Computed values

At the DFT-r2SCAN level, ordered Fe₂As₀.₅P₀.₅ [P2₁/m] (no spin) shows a calculated bandgap of 0.0 eV.
At the DFT-PBEsol level, AgF [Pm3̄m] (-2% biaxial strain in the (001) plane) shows a calculated bandgap of 0.0 eV. Experimentally, unstrained AgF (Fm-3m) has a band gap of 2.8 eV.
According to DFT-PBE, SnZrS₄ [P4̄m2] (on the lattice of ZrSnSe4) has a calculated bandgap of 0.0 eV.
At the DFT-PBEsol level, Sn₃S₄Se₂ [Cm] shows a calculated bandgap of 0.8 eV.
At the DFT (LDA) level, Al₃CuEr₂ [R3̄m] (+0.8% uniaxial strain along [0001]) shows a calculated bandgap of 0.0 eV.
At the HSEsol level, TiSiC2 [R3m] (-1% biaxial strain in the (0001) plane) shows a calculated bandgap of 2.0 eV.
According to RPBE, PdFeMn [P3m1] (on the lattice of MnFeCo) has a calculated bandgap of 0.0 eV.
According to WC, alpha-MoB has a calculated bandgap of 0.0 eV. Measurements on MoB (I41/amd) find a band gap of 0 eV (α, metallic, no gap).
According to PBE0, TiRuLa₂O₆ [Fm3̄m] (at 10 GPa) has a calculated bandgap of 1.7 eV.
At the WC level, ZrSbS₂ [Pmm2] shows a calculated bandgap of 0.0 eV.
At the DFT (LDA) level, GaScN2 [P-4m2] shows a calculated bandgap of 1.9 eV.
At the HSE03 level, In₂Sc₂BiYN₆ [C2] (at 2 GPa) shows a calculated bandgap of 2.0 eV.
At the vdW-DF-C09 level, Al₃GaZn₂O₈ [Cm] (-3% uniaxial strain along [001], other dimensions held) shows a calculated bandgap of 2.3 eV.
At the HSE06@PBE level, ordered Na₀.₅Li₀.₅Se [P6₃/mmc] shows a calculated bandgap of 1.2 eV.
According to PBE0, α-Bi₂SeO₅ (+1.6% biaxial strain in the (001) plane, other dimensions held) (remark: doubtful: the step to a band edge, which was taken from another method's bands, may not hold here) has a calculated bandgap of 4.7 eV.
According to rev-vdW-DF2, NiTe2 [P-3m1] (on the lattice of PtTe2) has a calculated bandgap of 0.0 eV. Measurements on unstrained NiTe2 (P-3m1) find a band gap of 0 eV (a metal, no gap).
At the DFT-PBEsol level, a free-standing 2D crystal of GeBiSbSe₄ shows a calculated bandgap of 0.7 eV.
At the DFT-PBEsol level, HfV₂Si [Fm3̄m] (+2% uniaxial strain along [001]) (remark: doubtful) shows a calculated bandgap of 0.0 eV.
According to PW91, A-type Y₂O₃ [P3̄m1] has a calculated bandgap of 4.1 eV. Measurements on Y2O3 (Ia-3) find a band gap of 5.6 eV (approximate).
According to PBE+D3(BJ), In2AlTe2S2 [P3m1] (at 1.5 GPa) has a calculated bandgap of 0.0 eV.
According to GW (G0W0 from PBE), PtK₂Br₆ [Fm3̄m] (at 2 GPa) has a calculated bandgap of 2.3 eV.
According to DFT-r2SCAN, Cu₃InO₂ [P2] has a calculated bandgap of 0.0 eV.
According to PBE0, CoNa₅SO₂ [P4/mmm] (-1% biaxial strain in the (001) plane) has a calculated bandgap of 3.2 eV.
According to DFT-PBEsol, Na₃SbS₄ [I4̄3m] (+6.75% shear strain between [001] and [110]) has a calculated bandgap of 1.8 eV.
At the DFT-r2SCAN level, Ti₂NCl [P6̄m2] shows a calculated bandgap of 0.0 eV.
According to DFT-PBEsol, ordered MgS₀.₅Se₀.₅ [P4̄m2] (-1.6% uniaxial strain along [001]) has a calculated bandgap of 2.7 eV.
At the DFT-PBEsol level, In3GaN4 [P3m1] (+1% biaxial strain in the (0001) plane, other dimensions held) shows a calculated bandgap of 0.0 eV.
At the DFT-PBEsol level, Sc3InAl2N6 [C2] (-3% uniaxial strain along [001], other dimensions held) shows a calculated bandgap of 1.0 eV.
According to DFT-PBE, MgI₂O₆ [P2₁] (+6.75% shear strain between [010] and [001]) has a calculated bandgap of 3.4 eV.
According to HSE06@PBE, a sheet of BiSbSe3 (-2% uniaxial strain along a shortest lattice vector) has a calculated bandgap of 1.1 eV.
At the DFT-PBE level, a free-standing 2D crystal of MoTe₂ (+0.75% uniaxial strain in its plane, at right angles to a shortest lattice vector) shows a calculated bandgap of 0.0 eV.
At the DFT-PBEsol level, GaSbO₄ [P3₁21] shows a calculated bandgap of 2.1 eV.